Simulation summary

Task: estimate the SevenNet-l3i5 (machine-learned potential) result for ordered Ta$_{0.5}$Nb$_{0.5}$W$_{0.5}$Mo$_{0.5}$ [F$\bar{4}$3m, cubic] (remark: without LO-TO splitting).
Answer: highest zone-center phonon frequency 155 cm⁻¹

Task: estimate the MACE-MPA-0 (machine-learned potential) result for Ag$_{2}$Fe$_{6}$PdPt [P4mm, tetragonal].
Answer: volume 14.1 Å³ per atom

Q: What does DFT (r2SCAN) give for Ba$_{3}$Ge$_{4}$ [Immm, orthorhombic] (pressure: 6 GPa)?
A: The longest distance from Ge to its first shell of neighbours is 2.488 Å and the change in volume is -11.47 %.

Task: estimate the r2SCANh result for Ag$_{3}$F$_{7}$Ge [R3m, rhombohedral].
Answer: computed band gap 2.22 eV

Task: estimate the DFT (PBEsol) result for CuGaS$_{2}$ [R$\bar{3}$m, rhombohedral].
Answer: volume 19.2 Å³ per atom
In experiments on CuGaS2 (I-42d), the volume is 18.72 Å³/atom (diffraction).

Q: What does DFT (r2SCAN) give for C$_{2}$N$_{2}$NbTi$_{3}$ [R$\bar{3}$m, rhombohedral] (pressure: 12 GPa)?
A: The change in volume is -3.788 %.

Q: What does DFT (PBEsol) give for In$_{6}$O$_{8}$TaV [Pmm2, orthorhombic] (ε$_{biax}$ = +0.8% in the (001) plane)?
A: The volume is 18.6 Å³ per atom.

Task: estimate the DFT (PBEsol) result for the platinum ruthenium nickel silicide PtRuNiSi3 [Pm, monoclinic].
Answer: volume 12.9 Å³ per atom

Q: What does DFT (r2SCAN) give for As$_{2}$CuU [P4/nmm, tetragonal]?
A: The density of states within about 0.2 eV of the Fermi level is 0.657 states/eV per atom, the spin polarisation near the Fermi level is 79.35 % and the largest spin moment on one atom is 2.366 μB.

Task: estimate the DFT (PBEsol) result for MgRbSb [P4/nmm, tetragonal] (remark: without LO-TO splitting).
Answer: highest zone-center phonon frequency 259 cm⁻¹

Q: What does DFT (PBEsol) give for BaHfAs2O8 [C2/m] (remark: doubtful)?
A: The hole mass (harmonic mean over directions) is 3.399 m_e.

Q: What does DFT (PBEsol) give for MnSnCl6 [P312] (remark: not the ground state)?
A: The computed band gap is 0.44 eV.

Q: What does hybrid DFT (HSE06) give for Ba2BiH [P4/nmm]?
A: The computed band gap is 1.16 eV.

Q: What does hybrid DFT (HSE06) give for ordered Zr$_{0.5}$Ti$_{0.5}$Si$_{2}$ [P$\bar{1}$, triclinic] (sheared by +1.5% between the [100] and [010] axes)?
A: The computed band gap is 0.00 eV.

Q: What does DFT (LDA) give for MoNb$_{2}$Ti [P4/mmm, tetragonal]?
A: The density of states within about 0.2 eV of the Fermi level is 1.321 states/eV per atom and the mean Fermi velocity is 4.091 10⁵ m/s.

Task: estimate the DFT (PBEsol) result for Cu2Al3 [P-3m1] (-0.8% biaxial strain in the (10-10) plane).
Answer: volume 14.4 Å³ per atom

Q: What does DFT (PBEsol) give for PdPt2AgO6 [Cmmm]?
A: The density of states within about 0.2 eV of the Fermi level is 0.367 states/eV per atom.

Q: What does PET-OMat-S (machine-learned potential) give for BaCu$_{3}$O$_{4}$ [Cmmm, orthorhombic] (-2.25% uniaxial strain parallel to [100])?
A: The volume is 15.4 Å³ per atom.
When unstrained BaCu3O4 (Cmmm) is measured, the volume is 14.80 Å³/atom (diffraction).

Q: What does r2SCAN+D3(BJ) give for C$_{10}$H$_{4}$Bi$_{2}$S$_{2}$ [P2$_{1}$/c, monoclinic] (ε$_{biax}$ = +1% in the (001) plane)?
A: The longest distance from S to its first shell of neighbours is 1.743 Å and the strain normal to the (001) plane is -0.420 %.

Task: estimate the DFT (PBEsol) result for NaLaHf2O6 [R3].
Answer: volume 13.1 Å³ per atom

Q: What does DFT (r2SCAN) give for InPS$_{2}$Se$_{2}$ [P1, triclinic]?
A: The volume is 27.0 Å³ per atom.

Task: estimate the TM result for TaTiNbMo3 [P21/m].
Answer: density of states within about 0.4 eV of the Fermi level 0.967 states/eV per atom

Q: What does DFT (PBEsol) give for AgFePt$_{6}$ [I4/mmm, tetragonal]?
A: The volume is 14.8 Å³ per atom.

Q: What does DFT (r2SCAN) give for BaF$_{5}$Pd [Immm, orthorhombic] (ε$_{biax}$ = +1% in the (001) plane)?
A: The longest distance from Ba to its first shell of neighbours is 2.633 Å and the strain normal to the (001) plane is -0.132 %.